formula; symmetry; case; functional; remark; result; experiment
GaAl2BN4; Aem2, No. 39; -; GGA-PBE; -; "lattice parameter a 6.025 angstrom; cell parameter along the b axis 6.028 angstrom; c lattice constant 8.433 angstrom"; -
Pt; Fm-3m; -; GGA-PBE; doubtful; electronic density of states near the Fermi level (within about 0.4 eV) 1.569 states/eV per atom; -
hexagonal close-packed Al; -; (10-10)-oriented surface, film 4.9 angstroms in thickness; GGA-PBEsol; -; electronic density of states near the Fermi level (within about 0.2 eV) 0.485 states/eV per atom; -
marcasite-type FeSe2; -; (100)-oriented surface, film 7.1 angstroms in thickness; r²SCAN; doubtful; E_vac − E_F 4.94 eV; -
rutile CrO2; P42/mnm, No. 136; substitutional scandium on the chromium site (Sc_Cr), substitution level 1/8; SCAN; -; "electronic density of states near the Fermi level (within about 0.4 eV) 0.298 states/eV per atom; degree of spin polarisation around E_F 99.90 %; total spin moment per cell 13 μ_B; max. atomic spin moment m_s 2.268 μ_B"; -
berndtite (SnS2); P-3m1, No. 164; 2D sheet, 1-layer-thick film; HSE; -; calculated minimum vertical band gap 2.698 eV; bulk SnS2 (P-3m1): smallest direct gap = 2.88 eV (optical measurement)
Ga5P4Sb; Imm2; -; MACE-MPA-0 (machine-learned potential); -; incompressibility 72 GPa; -
AgCuNiSn; F-43m; -; GGA-PBE; -; "electronic density of states near the Fermi level (within about 0.2 eV) 0.417 states/eV per atom; ⟨v_F⟩ 7.994 10⁵ m/s; modulus of rigidity (Hill average) 25.33 GPa; Young's modulus (Voigt–Reuss–Hill average) 70.83 GPa; second-order elastic constant C11 124.3 GPa; second-order elastic constant C12 112.0 GPa"; -
Mo2SeTe3; Pm, No. 6; substitutional bismuth on the tellurium site (Bi_Te) (site 3 of 6), x_Bi = 8.33%; r²SCAN+D3(BJ); -; "lattice parameter a 6.255 angstrom; cell parameter along the b axis 3.418 angstrom; c lattice constant 13.62 angstrom; average nearest-neighbor distance at the 3-coordinate dopant site 2.842 angstrom; ΔV/V (per-atom volumes) -0.560 %"; -
ThAsTe; P4/nmm, No. 129; -; GGA-PBEsol; -; "electronic density of states near the Fermi level (within about 0.4 eV) 0.310 states/eV per atom; modulus of rigidity (Hill average) 40.93 GPa; Young's modulus (Voigt–Reuss–Hill average) 105.8 GPa; second-order elastic constant C11 128.3 GPa; second-order elastic constant C12 66.14 GPa; second-order elastic constant C13 62.01 GPa"; -
CuPt-ordered Ga2PAs; -; (11-20)-oriented surface, film 5.9 angstroms in thickness; PBEsol+D3; -; valence band maximum below the vacuum level 5.17 eV; -
Sc2TaNbO8; Cm, No. 8; -; MACE-MPA-0 (machine-learned potential); doubtful: the cell and its end members may not have kept one structure; E_mix (ref. ScTaO4 and ScNbO4, both Cmc21) 3.110 meV per atom; -